Q: What does DFT-PBE give for monoclinic CuGaW2O8 (space group P2)?
A: The energy of formation is -1.86 eV/atom.

Q: What does PBE+D3(BJ) give for TaNbS4 (space group P-6m2)?
A: The density is 5.907 g/cm³, the mean distance to the nearest neighbour is 2.466 Å, the lattice constant a is 3.302 Å, the lattice constant c is 11.97 Å and the mean distance from the Nb site to its 6 nearest neighbours is 2.465 Å.

Task: estimate the DFT-PBE result for monoclinic In3AlN4 (space group Pm) (-2.25% uniaxial deformation along [010], cell otherwise fixed).
Answer: calculated band gap 0.27 eV

Task: estimate the DFT-PBE result for tetragonal Ti2CoAl3 (space group P4mm) (under 5 GPa).
Answer: density of states within about 0.2 eV of the Fermi level 0.754 states/eV per atom

Q: What does DFT (LDA) give for hcp Co (space group P6_3/mmc)?
A: The net moment is 1.53 μB/atom.
Experimentally, it has a saturation moment per atom of 1.72 μB (single crystal, Magnetization curves down to 2.4 K).

Q: What does PET-OMat-S (machine-learned potential) give for CsCl-type ZrRu?
A: The energy of formation is -0.65 eV/atom.
In experiments on ZrRu (Pm-3m), the formation enthalpy is -150 kJ/mol (calorimetry).

Task: estimate the DFT-PBE result for orthorhombic Ga2AlSb3 (space group Imm2) (+1.2% equibiaxial strain in (001)).
Answer: longest distance from Ga to its first shell of neighbours 2.706 Å and strain normal to the (001) plane -1.070 %

Task: estimate the DFT-PBE result for trigonal Al3SbAs2 (space group P3m1) (shear strain of +4.5% between the [11-20] and [1-100] directions).
Answer: energy relative to the unstrained cell 6.175 meV/atom and shear stress 1.708 GPa